First-principles data

Task: estimate the WC result for TiWCN (R3m).
Answer: N(E) within ~0.2 eV of E_F 0.331 states/eV per atom and mean magnitude of the group velocity on the Fermi surface 6.300 10⁵ m/s

Task: estimate the DFT (PBE) result for LiCaCuAl (F-43m) (on the lattice of LiCaAgAl).
Answer: N(E) within ~0.2 eV of E_F 0.625 states/eV per atom and mean magnitude of the group velocity on the Fermi surface 4.295 10⁵ m/s

Task: estimate the r2SCAN+rVV10 result for GaP (P6̄m2) (at 1.5 GPa).
Answer: atomic volume 22 Å3/atom
Measurements on GaP (F-43m) at ambient pressure find a volume of 20.24 Å³/atom (diffraction).

Q: What does SevenNet-0 (machine-learned potential) give for Ba₂TiSnO₆ (Fm3̄m)?
A: The E_f is -2.7 eV/atom.

Task: estimate the PET-MAD-S 1.6 (machine-learned potential) result for Ge₉C (Cm) (-1.5% biaxial strain in the (010) plane).
Answer: strain energy E_s 4.752 meV per atom and half-trace of the in-plane stress tensor (compression negative) -2.571 GPa

Q: What does DFT (PBE) give for PtPdSe2S2 (P21/c) (+1.6% biaxial strain in the (001) plane) (remark: doubtful: it relaxed to a cell whose proportions differ from the given one's by over 8%)?
A: The m_h* (harmonic average over directions) is 1.251 m₀, the strain energy E_s is 3.398 meV per atom and the half-trace of the in-plane stress tensor (compression negative) is 1.379 GPa.

Q: What does SCAN give for inverse Heusler Mn₂CoGe (+1% uniaxial strain along [001]) (remark: doubtful)?
A: The total magnetic moment per atom is 0.8 Bohr magnetons per atom.
In experiments on unstrained Mn2CoGe (F-43m), the saturation moment per atom is 0.7475 μB (polycrystal, 5 K, SQUID).

Q: What does DFT (LDA) give for MgPb₂S₂Se (Immm) (-3.6% biaxial strain in the (001) plane)?
A: The theoretical energy gap is 0.0 eV.

Task: estimate the DFT (PBE) result for Mo2SbS2 (P21/m) (-1% uniaxial strain along [001]).
Answer: atomic volume 19 Å3/atom
Experimentally, unstrained Mo2SbS2 (P21/m) has a volume of 18.68 Å³/atom (diffraction).

Task: estimate the MACE-MPA-0 (machine-learned potential) result for Pt₃NiSi₄ (Pm).
Answer: lowest zone-center optical phonon frequency (negative if imaginary) 47.24 cm^-1

Q: What does PET-MAD-S 1.6 (machine-learned potential) give for InCu₃O₂ (P2)?
A: The atomic volume is 15 Å3/atom.

Task: estimate the DFT (LDA) result for NiPt (R3̄m) (on the lattice of IrPt).
Answer: total magnetic moment per atom 0.5 Bohr magnetons per atom
In experiments on unstrained Ni0.5Pt0.5 (alloy, Fm-3m), the saturation moment per atom is 0.22 μB (average moment per atom).

Q: What does PBE+D3(BJ) give for ordered In₀.₅Ga₀.₅S (P3̄m1) (on the lattice of InGaSe2) (remark: without LO-TO splitting)?
A: The highest optical phonon frequency at Γ is 290 cm^-1.

Task: estimate the DFT (PBE) result for ordered W₀.₅Mo₀.₅Co₃ (P6̄m2) (+1% uniaxial strain along [0001]).
Answer: ⟨ε_⊥⟩ -0.226 %

Task: estimate the optB86b-vdW result for an ultrathin sheet of ordered W₀.₅Mo₀.₅Te₂ (+2% biaxial strain in its plane).
Answer: strain energy E_s 9.271 meV per atom and average in-plane stress (tensile positive) 2.015 N/m

Q: What does DFT (PBEsol) give for Cd5Zn3SSe7 (R3m)?
A: The atomic volume is 26 Å3/atom.

Q: What does DFT (PBE) give for Pb₂InNbO₆ (Amm2) (+1% biaxial strain in the (100) plane)?
A: The atomic volume is 15 Å3/atom.

Task: estimate the DFT (PBEsol) result for In2GaAlO6 (P-6m2).
Answer: VRH shear modulus G 82.77 GPa, isotropic Young's modulus in the Voigt–Reuss–Hill (VRH) scheme 217.0 GPa, C11 287.7 GPa, C12 152.8 GPa and C13 135.9 GPa

Task: estimate the GFN1-xTB (tight binding) result for InGaN2 (P3m1) (+2.4% shear strain between [0001] and [1-100]).
Answer: lowest zone-center optical phonon frequency (negative if imaginary) 78.47 cm^-1

Task: estimate the rSCAN result for RuNiZnSn (P4mm) (on the lattice of FeNiZnSn).
Answer: N(E) within ~0.2 eV of E_F 0.611 states/eV per atom and mean magnitude of the group velocity on the Fermi surface 4.128 10⁵ m/s

Q: What does DFT (PBEsol) give for TaZr₂NbO₈ (P4̄m2) (remark: doubtful)?
A: The N(E) within ~0.4 eV of E_F is 0.523 states/eV per atom.

Q: What does MACE-MPA-0 (machine-learned potential) give for β-Ta (P42/mnm)?
A: The atomic volume is 19 Å3/atom.
Measurements on Ta (P-421m) find a volume of 18.34 Å³/atom (diffraction).

Task: estimate the DFT (r2SCAN) result for LiAlSn₂O₆ (R3) (remark: doubtful).
Answer: m_h* (harmonic average over directions) 1.874 m₀

Task: estimate the SevenNet-0 (machine-learned potential) result for RbAgF₃ (Pm3̄m) (started as Pm-3m).
Answer: atomic volume 17 Å3/atom
Experimentally, RbAgF3 (I4/mcm) has a volume of 16.94 Å³/atom (diffraction).